Pd$_{2}$Be$_{3}$B (R$\bar{3}$m, no. 166) by DFT-LDA => shear modulus 70 GPa, Young's modulus 189 GPa
V$_{3}$B$_{7}$O$_{13}$I (F$\bar{4}$3c, no. 219), temperature: 300 by r2SCAN+U (remark: without scattering by spins) => lattice thermal conductivity in its best direction at 300 K by the Boltzmann equation in r2SCAN+U 3.29 W/(m K), mean lattice thermal conductivity with one isotope of each element at 300 K by the Boltzmann equation in r2SCAN+U 3.39 W/(m K), lattice thermal conductivity along a at 300 K by the Boltzmann equation in r2SCAN+U 3.29 W/(m K), lattice thermal conductivity along b at 300 K by the Boltzmann equation in r2SCAN+U 3.29 W/(m K), lattice thermal conductivity along c at 300 K by the Boltzmann equation in r2SCAN+U 3.29 W/(m K)
LaB3O6 (C2) by r2SCAN meta-GGA => volume 10.2 Å³/atom [experiment: LaB3O6 (C2/c): volume 10.60 Å³/atom (diffraction)]
Rb5AlO4 (P21/c) by r2SCAN meta-GGA => density 3.95 g/cm³, energy above competing phases -4 meV/atom, cohesive energy 3.67 eV/atom
VO2 (Pbca) by r2SCAN+U => largest atomic moment 0.81 μB, magnetisation 0.38 T, lead of parallel spins over the best other order 15.6 meV per magnetic atom
Zr$_{6}$TaN$_{7}$ (R$\bar{3}$, no. 148) by r2SCAN meta-GGA => density 8.30 g/cm³, energy above competing phases 64 meV/atom, cohesive energy 7.21 eV/atom, states at Fermi level 0.33 per eV per atom
MoN (molybdenum mononitride) (P$\bar{6}$m2, no. 187) by linear response in r2SCAN => electron-phonon coupling λ in r2SCAN 0.74
GaN (gallium mononitride) (P6$_{3}$mc, no. 186) by G0W0@r2SCAN => least direct gap by G0W0 from r2SCAN 2.42 eV, excess of the least direct gap over the band gap by G0W0 from r2SCAN 0.21 eV [experiment: GaN (wurtzite, P63mc): band gap 3.42 eV]
Ni$_{2}$FeS$_{3}$ (Pnma, no. 62) by r2SCAN meta-GGA => bulk modulus 103 GPa
Ba$_{2}$NiTeO$_{6}$ (P$\bar{3}$m1, no. 164), (10$\bar{1}$2) surface by r2SCAN+U => surface energy 1.00 J/m2
SiC (carborundum) (P6cc, no. 184) by r2SCAN meta-GGA => formation energy -0.03 eV/atom [experiment: SiC (phase not stated): formation enthalpy -65.3 kJ/mol (298 K)]
La$_{6}$Ni$_{3}$Pd$_{3}$P$_{16}$S (P$\bar{4}$3n, no. 218), (1 0 0) surface, spin-unpolarized by r2SCAN meta-GGA => surface energy 1.06 J/m2